Computed values

| Formula | Space group | Method | Result | lab value |
|---|---|---|---|---|
| C24H24B2O6 | P-1 | r2SCAN+rVV10 shifted to the HSE06 gap | long-wavelength limit of the optical refractive index n∞ 1.79; ε∞ 3.20; optical constant n at 589 nm 1.85; long-wavelength birefringence 0.488; birefringence at a wavelength of 589 nm 0.581; Abbe number 16 | - |
| Cs2TlYCl6 | P21/c, #14 | r2SCAN+rVV10 shifted to the HSE06 gap | long-wavelength limit of the optical refractive index n∞ 1.73; ε∞ 2.99; optical constant n at 589 nm 1.76; long-wavelength birefringence 0.010; birefringence at a wavelength of 589 nm 0.011; Abbe number 33 | - |
| Fr2LiAlAs2 | Ibam | r2SCAN+rVV10 shifted to the HSE06 gap | long-wavelength limit of the optical refractive index n∞ 2.69; ε∞ 7.26; optical constant n at 589 nm 3.18; long-wavelength birefringence 0.125; birefringence at a wavelength of 589 nm 0.248; threshold energy for direct absorption of 1 per micrometer 1.90 eV | - |
| Ag2AlBS4 | I-4, #82 | r2SCAN shifted to the HSE06 gap | long-wavelength limit of the optical refractive index n∞ 2.41; ε∞ 5.83; optical constant n at 589 nm 2.52; long-wavelength birefringence 0.075; birefringence at a wavelength of 589 nm 0.084; Abbe number 17 | - |
| Ac4O2Se3F2 | P-3m1, #164 | r2SCAN shifted to the HSE06 gap | long-wavelength limit of the optical refractive index n∞ 2.20; ε∞ 4.84; optical constant n at 589 nm 2.28; long-wavelength birefringence 0.064; birefringence at a wavelength of 589 nm 0.072; Abbe number 20 | - |
| Sr2MnWO6 | C2/m, #12 | r2SCAN+U shifted to the HSE06 gap | long-wavelength limit of the optical refractive index n∞ 2.11; ε∞ 4.46; optical constant n at 589 nm 2.19; long-wavelength birefringence 0.018; birefringence at a wavelength of 589 nm 0.023; Abbe number 17 | - |
| V5Se4S4 | C2/m, #12 | r2SCAN shifted to the HSE06 gap | long-wavelength limit of the optical refractive index n∞ 3.96; ε∞ 15.7; optical constant n at 589 nm 3.19; long-wavelength birefringence 0.728; birefringence at a wavelength of 589 nm 1.336; threshold energy for direct absorption of 1 per micrometer 0.88 eV | - |
| Rb3KVCl6 | R-3c, #167 | r2SCAN+U+rVV10 shifted to the HSE06 gap | long-wavelength limit of the optical refractive index n∞ 1.64; ε∞ 2.68; optical constant n at 589 nm 1.66; long-wavelength birefringence 0.008; birefringence at a wavelength of 589 nm 0.009; Abbe number 45 | - |
| BiAtCl2 | C2/m | r2SCAN shifted to the HSE06 gap + SOC | long-wavelength limit of the optical refractive index n∞ 2.55; ε∞ 6.53; optical constant n at 589 nm 3.32; long-wavelength birefringence 0.576; birefringence at a wavelength of 589 nm 1.369; threshold energy for direct absorption of 1 per micrometer 1.77 eV | - |
| copper(I) tetrafluoroborate | P21/c, #14 | r2SCAN shifted to the HSE06 gap | long-wavelength limit of the optical refractive index n∞ 1.50; ε∞ 2.25; optical constant n at 589 nm 1.53; long-wavelength birefringence 0.136; birefringence at a wavelength of 589 nm 0.180; Abbe number 21 | - |
| Na2Pb(BO3)2 | R-3 | r2SCAN shifted to the HSE06 gap | long-wavelength limit of the optical refractive index n∞ 1.82; ε∞ 3.32; optical constant n at 589 nm 1.87; long-wavelength birefringence 0.101; birefringence at a wavelength of 589 nm 0.123; Abbe number 20 | - |
| Na2CeMgTe4 | P2/m | r2SCAN+rVV10 shifted to the HSE06 gap | long-wavelength limit of the optical refractive index n∞ 2.84; ε∞ 8.06; optical constant n at 589 nm 2.91; long-wavelength birefringence 0.330; birefringence at a wavelength of 589 nm 0.071; threshold energy for direct absorption of 1 per micrometer 1.44 eV | - |
| C12H8CuN2O4 | C2/c, #15 | r2SCAN+rVV10 shifted to the HSE06 gap | long-wavelength limit of the optical refractive index n∞ 1.77; ε∞ 3.13; optical constant n at 589 nm 1.80; long-wavelength birefringence 0.428; birefringence at a wavelength of 589 nm 0.464; Abbe number 32 | - |
| Fr2ZnSe2 | Ibam, #72 | r2SCAN+rVV10 shifted to the HSE06 gap | long-wavelength limit of the optical refractive index n∞ 2.14; ε∞ 4.57; optical constant n at 589 nm 2.25; long-wavelength birefringence 0.086; birefringence at a wavelength of 589 nm 0.096; Abbe number 12 | - |
| DyH2Br | R-3m, #166 | r2SCAN+rVV10 shifted to the HSE06 gap | long-wavelength limit of the optical refractive index n∞ 2.26; ε∞ 5.11; optical constant n at 589 nm 2.42; long-wavelength birefringence 0.154; birefringence at a wavelength of 589 nm 0.262; threshold energy for direct absorption of 1 per micrometer 2.71 eV | - |
| Mg30MnSnO32 | P4/mmm, #123 | r2SCAN+U shifted to the HSE06 gap | long-wavelength limit of the optical refractive index n∞ 1.81; ε∞ 3.26; optical constant n at 589 nm 1.86; long-wavelength birefringence 0.025; birefringence at a wavelength of 589 nm 0.036; Abbe number 16 | - |
| C8H20N2O10 | P21/c, #14 | r2SCAN+rVV10 shifted to the HSE06 gap | long-wavelength limit of the optical refractive index n∞ 1.55; ε∞ 2.40; optical constant n at 589 nm 1.56; long-wavelength birefringence 0.054; birefringence at a wavelength of 589 nm 0.055; Abbe number 64 | - |
| NaYTeS | R3m, #160 | r2SCAN+rVV10 shifted to the HSE06 gap | long-wavelength limit of the optical refractive index n∞ 2.47; ε∞ 6.09; optical constant n at 589 nm 2.71; long-wavelength birefringence 0.157; birefringence at a wavelength of 589 nm 0.285; threshold energy for direct absorption of 1 per micrometer 2.92 eV | - |
| Mn3OF5 | C2/m, #12 | r2SCAN+U shifted to the HSE06 gap | long-wavelength limit of the optical refractive index n∞ 1.79; ε∞ 3.21; optical constant n at 589 nm 2.04; long-wavelength birefringence 0.454; birefringence at a wavelength of 589 nm 0.937; threshold energy for direct absorption of 1 per micrometer 2.51 eV | - |
| C16H22STi | P-1, #2 | r2SCAN+rVV10 shifted to the HSE06 gap | long-wavelength limit of the optical refractive index n∞ 1.81; ε∞ 3.29; optical constant n at 589 nm 1.87; long-wavelength birefringence 0.162; birefringence at a wavelength of 589 nm 0.204; Abbe number 17 | - |
| Rb3NaAu2As2 | Pm, #6 | r2SCAN+rVV10 shifted to the HSE06 gap | long-wavelength limit of the optical refractive index n∞ 2.73; ε∞ 7.45; optical constant n at 589 nm 3.63; long-wavelength birefringence 0.624; birefringence at a wavelength of 589 nm 1.525; threshold energy for direct absorption of 1 per micrometer 1.70 eV | - |
| Yb2O2(SO4) | C2/c, #15 | r2SCAN shifted to the HSE06 gap | long-wavelength limit of the optical refractive index n∞ 1.83; ε∞ 3.35; optical constant n at 589 nm 1.86; long-wavelength birefringence 0.098; birefringence at a wavelength of 589 nm 0.113; Abbe number 40 | - |
| BaMnSbF | P4/nmm, #129 | r2SCAN+rVV10 shifted to the HSE06 gap | long-wavelength limit of the optical refractive index n∞ 2.74; ε∞ 7.51; optical constant n at 589 nm 3.11; long-wavelength birefringence 0.288; birefringence at a wavelength of 589 nm 0.277; threshold energy for direct absorption of 1 per micrometer 1.56 eV | - |
| C26H22N2O10S2 | P-1, #2 | r2SCAN+rVV10 shifted to the HSE06 gap | long-wavelength limit of the optical refractive index n∞ 1.83; ε∞ 3.36; optical constant n at 589 nm 1.92; long-wavelength birefringence 0.497; birefringence at a wavelength of 589 nm 0.633; Abbe number 11 | - |
| CdFe2Br8 | C2/m, #12 | r2SCAN+U+rVV10 shifted to the HSE06 gap | long-wavelength limit of the optical refractive index n∞ 2.02; ε∞ 4.09; optical constant n at 589 nm 2.19; long-wavelength birefringence 0.148; birefringence at a wavelength of 589 nm 0.235; Abbe number 5.5 | - |
| LiNbO3-type PbZnO3 | - | r2SCAN shifted to the HSE06 gap | long-wavelength limit of the optical refractive index n∞ 2.38; ε∞ 5.66; optical constant n at 589 nm 2.75; long-wavelength birefringence 0.109; birefringence at a wavelength of 589 nm 0.038; threshold energy for direct absorption of 1 per micrometer 1.94 eV | - |
| K3NbO3S | P21/m, #11 | r2SCAN shifted to the HSE06 gap | long-wavelength limit of the optical refractive index n∞ 1.78; ε∞ 3.16; optical constant n at 589 nm 1.82; long-wavelength birefringence 0.073; birefringence at a wavelength of 589 nm 0.093; Abbe number 26 | - |
| YAuSnTe3 | Pnma, #62 | r2SCAN+rVV10 shifted to the HSE06 gap | long-wavelength limit of the optical refractive index n∞ 3.91; ε∞ 15.3; optical constant n at 589 nm 5.07; long-wavelength birefringence 0.283; birefringence at a wavelength of 589 nm 0.055; threshold energy for direct absorption of 1 per micrometer 1.57 eV | - |
| Fr3RbNa2Bi2 | P3m1, #156 | r2SCAN+rVV10 shifted to the HSE06 gap | long-wavelength limit of the optical refractive index n∞ 2.97; ε∞ 8.84; optical constant n at 589 nm 2.70; long-wavelength birefringence 0.214; birefringence at a wavelength of 589 nm 0.455; threshold energy for direct absorption of 1 per micrometer 0.57 eV | - |
| MnWO4 | C2/c | r2SCAN+U shifted to the HSE06 gap | long-wavelength limit of the optical refractive index n∞ 2.19; ε∞ 4.79; optical constant n at 589 nm 2.27; long-wavelength birefringence 0.245; birefringence at a wavelength of 589 nm 0.293; Abbe number 18 | MnWO4 (huebnerite, P2/c): refractive index 2.22 (at 589 nm); MnWO4 (hübnerite, P2/c): size of the birefringence 0.13 (single crystal, at 589 nm); MnWO4 (monoclinic wolframite-type, P2/c): electronic permittivity 5.48 (single crystal, along b, 10 K, polarized infrared reflectivity) |
| Cu2TiS3 | P21/m, #11 | r2SCAN+rVV10 shifted to the HSE06 gap | long-wavelength limit of the optical refractive index n∞ 3.13; ε∞ 9.82; optical constant n at 589 nm 3.49; long-wavelength birefringence 0.748; birefringence at a wavelength of 589 nm 1.270; threshold energy for direct absorption of 1 per micrometer 1.27 eV | - |
| CsLuW2O8 | P2/c, #13 | r2SCAN shifted to the HSE06 gap | long-wavelength limit of the optical refractive index n∞ 1.99; ε∞ 3.96; optical constant n at 589 nm 2.03; long-wavelength birefringence 0.050; birefringence at a wavelength of 589 nm 0.059; Abbe number 33 | - |